First-principles data

DFT-r2SCAN predicts that CaCu₂Se₂ (P3̄m1, no. 164) has an average volume per atom of 19.5 Å³ per atom.
optB86b-vdW gives ReMo2S5Te (Cm) (remark: doubtful: it includes the strain energy of another functional's geometry) a Mo₃S₅Te–Re₃S₅Te mixing energy (Cm endmembers as reference) of 7.457 meV per atom.
DFT-r2SCAN predicts that KTlPb₂Br₆ (R3, no. 146) has an orientationally averaged effective hole mass (harmonic average) of 0.430 m_0.
PET-OMAD-S (machine-learned potential) gives Zn₃AsBr₂Cl (Pm, no. 6) a formation energy per atom of -0.71 eV per atom.
LAK gives LaAg3In2 (Cmmm) an electronic DOS in a window of about ±0.2 eV centered on the Fermi energy of 0.395 states/eV per atom.
optB88-vdW predicts that LiAgCdSiSe₃Te (P1, no. 1) has a formation energy per atom of -0.52 eV per atom.
DFT-PBEsol predicts that BaScAgSe3 (Cmcm) (remark: doubtful) has a direction-averaged optical dielectric constant of 8.953 and a mean long-wavelength refractive index of 2.992.
DFT-r2SCAN predicts that Sn₅STe₄ (R3̄m, no. 166) (at the lattice parameters of Pb₅STe₄) has an average nearest-neighbor distance of 3.189 Å and a mean bond length between the Sn site and its 6 nearest neighbours of 3.212 Å.
DFT-HSE06 gives CeY₃Ag₂ (P4/mmm, no. 123) a calculated bandgap energy of 0.00 eV.
DFT-r2SCAN predicts that MgNiCu (Imma, no. 74) has a λep of 0.187 and an average distance an electron travels between collisions at 300 K of 13.23 nm.
DFT-HSE06 predicts that SrMg2In3Pd2 (Cm) has a formation energy per atom of -0.62 eV per atom.
DFT-r2SCAN gives Be2Zn3SSe4 (R3m) (at 6 GPa) a lattice parameter a of 3.731 Å, a c-axis lattice parameter of 46.08 Å, a density of 5.041 g/cm3, an average nearest-neighbor distance of 2.249 Å, a smallest first-neighbour distance of beryllium of 2.173 Å and a first-shell Be bond distance (max.) of 2.255 Å.
PET-OMAD-S (machine-learned potential) gives In₂GaN₃ (P3m1, no. 156) a lowest zone-centre optic mode frequency (negative when imaginary) of 68.77 1/cm.
DFT-HSE06 gives ScInO3 (Pmn21) (remark: doubtful) an orientationally averaged effective hole mass (harmonic average) of 1.780 m_0.
MACE-MPA-0 (machine-learned potential) predicts that MnIn (P4/mmm) has a highest Γ-point phonon frequency of the simulation cell of 190.4 1/cm.
PET-OMat-S (machine-learned potential) predicts that yttrium oxide fluoride (F4̄3m, no. 216) (at the lattice parameters of LaOF) has a lowest zone-centre optic mode frequency (negative when imaginary) of 88.97 1/cm.
PBEsol0 predicts that MgZn₃S₃Se (Amm2, no. 38) (biaxial ε∥ = -1%, (001) plane) has a calculated direct band gap of 3.685 eV.
In the lab, TaIr3 (Pm-3m) shows a volume of 14.67 Å³/atom (diffraction). DFT-PBEsol gives L12 TaIr₃ an average volume per atom of 14.6 Å³ per atom.
DFT-PBEsol gives Y₂Sc₃N₅ (R3m, no. 160) (remark: without LO-TO splitting) a highest Γ-point phonon frequency of 681 1/cm.
DFT-HSE06 gives Mn₃ZnO₄ (P4̄3m, no. 215) (remark: not the ground state; doubtful) a calculated bandgap energy of 0.60 eV.
GW (G0W0 from r2SCAN) predicts that MgB₂GeO₆ (R3̄, no. 148) has a calculated direct band gap of 7.785 eV.
DFT-PBEsol predicts that Sr₅MgSe₆ (C2/m, no. 12) has a bulk modulus of 47 GPa.
RS-DDH predicts that K₂TeCl₄ (I4/mmm, no. 139) has a calculated bandgap energy of 4.38 eV.
Measurements on InGaZnO4 (R-3m) find a band gap of 3.27 eV (powder, optical gap). DD-r2SCANH predicts that InGaZnO4 (R3m) has a calculated direct band gap of 3.717 eV.
DFT-r2SCAN gives Sc4Se3STe2 (C2) (-1% biaxial strain in the (010) plane) an average volume per atom of 26.2 Å³ per atom.
MACE-MPA-0 (machine-learned potential) gives Cd2SbAsS4Br2 (Cm) a formation energy per atom of -0.52 eV per atom.
DFT-HSE06 gives MgScSe₂ (R3̄m, no. 166) an electronic DOS in a window of about ±0.2 eV centered on the Fermi energy of 0.400 states/eV per atom, a mean Fermi velocity ⟨vF⟩ of 4.934 10⁵ m/s, a Hill-averaged shear modulus GH of 44.79 GPa, a Hill-averaged Young's modulus of 112.0 GPa, an elastic modulus C11 of 133.7 GPa and an elastic modulus C12 of 45.20 GPa.
r2SCAN+rVV10 predicts that MgLuNO (P4/mmm, no. 123) has a formation energy per atom of -2.49 eV per atom.
PBEsol+D3(BJ) gives SiSeS (I2₁2₁2₁, no. 24) a SiS₂–SiSe₂ mixing energy (I4̄2d endmembers as reference) of 6.080 meV per atom.
r2SCAN+rVV10 predicts that B₆P₅N (P6̄2m, no. 189) has an electron band mass of 0.21 m_0.
DFT-HSE06 predicts that LuRuIn5 (P4/mmm) has a calculated bandgap energy of 0.00 eV.
In the lab, unstrained MoO3 (Pnma) shows a band gap of 2.9 eV (crystalline). r2SCAN+rVV10 predicts that molybdic anhydride-II (P2₁/m, no. 11) (uniaxially strained by +1.5% along [001], zero transverse strain) has a calculated bandgap energy of 2.32 eV.